Compound, Symmetry, System, Method, Result, experiment
ZrSnTe3, "C2/m, no. 12", -, HSE06, volume 34 Å³/atom, -
La2ZnO4, "Pnma, no. 62", -, "an independent-particle absorption spectrum (r2SCAN, shifted to HSE06's gap)", theoretical height of the onset of absorption above the band gap 0.23 eV; birefringence at 589 nm 0.025; refractive index at 589 nm 1.95, -
HfNb4Mo, "Pmma, no. 51", -, r2SCAN, density 9.84 g/cm³; energy above competing phases 36 meV/atom; cohesive energy 6.30 eV/atom; states at Fermi level 1.27 per eV per atom, -
V4CP3, P63/mmc, spin-orbit: if heavy, isotropic Eliashberg theory in r2SCAN, "superconducting temperature by isotropic Eliashberg theory in r2SCAN, with any correction for spin-orbit coupling 0.0 K", -
Cu3VS4, "P-43m, no. 215", temperature: 300, "Boltzmann equation in PET-MAD, on a structure that the potential relaxed and DFT didn't", "mean lattice thermal conductivity at 300 K by the Boltzmann equation in a learned potential 8.30 W/(m K); lattice thermal conductivity in its best direction at 300 K by the Boltzmann equation in a learned potential 8.30 W/(m K); lattice thermal conductivity in its worst direction at 300 K by the Boltzmann equation in a learned potential 8.30 W/(m K); ratio of the best direction's lattice thermal conductivity to the worst's at 300 K by the Boltzmann equation in a learned potential 1.00; mean lattice thermal conductivity with one isotope of each element at 300 K by the Boltzmann equation in a learned potential 8.38 W/(m K); mean width of the phonons, as a share of their frequency, at 300 K by the Boltzmann equation in a learned potential 1.76 %", -
WO2, "P6_3/mmc, no. 194", -, r2SCAN+rVV10, formation energy -2.1 eV/atom, WO2 (P21/c): formation enthalpy = -589.9 kJ/mol (298 K)
ZnCoAlO4, "P4_122, no. 91", -, r2SCAN+U, density 5.44 g/cm³; energy above competing phases -2 meV/atom, -
AgInGeSe4, "I-4, no. 82", -, TASK, theoretical band gap 2.0 eV, AgInGeSe4 (tetragonal): band gap = 1.58 eV
LiLaZn12, Fm-3c, -, r2SCAN, volume 15 Å³/atom, -
BaRe3N6, "P-62m, no. 189", -, r2SCAN, net magnetic moment 0.0 μB/atom, -
Mn5FeAs4, C2/m, -, r2SCAN, volume 16 Å³/atom, -
Ag3AsO4, "P-43n, no. 218", -, r2SCAN, theoretical band gap 0.1 eV, band gap = 1.6 eV (powder)